Formula & Space group & Case & Theory & Result & experiment \\
\hline
CsAuSb & Cmce & - & HSE06 with spin-orbit coupling & difference between the direct and fundamental band gaps (HSE06+SOC) 0.28 eV; HSE06 energy gap without minus with spin-orbit interaction 0.01 eV & - \\
RbTiF5 & Imma & - & r²SCAN+U & net magnetic moment μ 0.00 μB per atom & - \\
YCo4Ni & P-6m2 & - & r2SCAN & crystallographic density Dx 7.75 g/cm3; cohesive energy of the solid 4.72 eV atom⁻¹; total density of states (TDOS) at EF 0.616 per eV per atom & - \\
Rb2(OH)2·H2O & Amm2 & - & r²SCAN+rVV10 & net magnetic moment μ 0.00 μB per atom & - \\
PtGaAl & P4/nmm & - & r2SCAN & mean atomic volume 17.2 Å3/atom & - \\
iron triantimonide (FeSb3) & R-3c & - & PBE & maximum local magnetic moment 1.06 μ_B; spontaneous magnetization 0.13 T; absolute DOS spin polarization at EF 20 %; ferromagnetic stabilization energy relative to the lowest competing magnetic order 9 meV per magnetic atom & - \\
chalcopyrite magnesium silicon diphosphide & - & - & r²SCANh & computed E_gap 2.08 eV & band gap 2.2 eV \\
K2NiBr4 & I4/mmm & - & r²SCAN+rVV10 & enthalpy of formation -1.40 eV atom⁻¹ & - \\
Sc2NiSb2 & Pn-3m & - & r2SCAN & crystallographic density Dx 5.94 g/cm3; cohesive energy of the solid 4.45 eV atom⁻¹; total density of states (TDOS) at EF 0.23 per eV per atom & - \\
MgCoCr4O8 & F-43m & - & r²SCAN+U & net magnetic moment μ 0.21 μB per atom & - \\
SiH5SBr & Cm & - & r²SCAN+rVV10 & enthalpy of formation -0.21 eV atom⁻¹ & - \\
RbAuTe & Pnma & - & r²SCAN+rVV10 & net magnetic moment μ 0.00 μB per atom & - \\
otavite (CdCO3) & R-3c & - & r2SCAN & bulk modulus K 107 GPa & bulk modulus 98 GPa (powder, 295 K, X-ray P-V data to 7.3 GPa) \\
Sr2La2MoO8 & C2/m & - & HSE06 & computed E_gap 3.79 eV & - \\
CoSiAs2O6 & Ima2 & - & r²SCAN+U & mean atomic volume 15.7 Å3/atom & - \\
CsTlHfO3 & Cmcm & - & HSE06 & enthalpy of formation -2.27 eV atom⁻¹ & - \\
ordered In0.5Al0.5F2 & F-43m & - & PBE & mean atomic volume 42.1 Å3/atom & - \\
dibarium silicide (Ba2Si) & Pnma & - & PBE & net magnetic moment μ 0.00 μB per atom & - \\
Ac2CoMnO6 & C2/m & - & PBE+U & enthalpy of formation -2.71 eV atom⁻¹ & - \\
rutile magnesium difluoride & - & - & r2SCAN & mean atomic volume 10.8 Å3/atom & volume 10.87 Å³/atom (diffraction) \\
Sr2CaRuO6 & P21/c & bands: r2scan, kelvin: 600 & r²SCAN+DMFT on the frontier bands at 600 K, paramagnetic & computed electronic gap of the paramagnetic phase from dynamical mean-field theory applied to the frontier bands 1.6 eV; screened local moment along a single axis in paramagnetic frontier-band DMFT 2 μ_B & - \\
Mg2NiSn & F-43m & - & PBE & net magnetic moment μ 0.00 μB per atom & - \\
Zr3Al & Pm-3n & - & PBE & computed E_gap 0.00 eV & Zr3Al (Pm-3m): band gap 0 eV (a metal, no gap) \\
SmSbTe & I4/mmm & - & PBEsol, harmonic & minimum PBEsol ω_opt at Γ (< 0 if imaginary) 43 cm⁻¹; PBEsol maximum zone-center phonon frequency without the nonanalytic term 139 cm⁻¹; lowest cell-doubling zone-boundary phonon frequency from PBEsol (imaginary frequencies given as negative) 30 cm⁻¹; most negative phonon frequency (PBEsol, 0 if no imaginary modes) 0 cm⁻¹; maximum phonon frequency (PBEsol) 149 cm⁻¹; average phonon frequency (PBEsol) 104 cm⁻¹ & - \\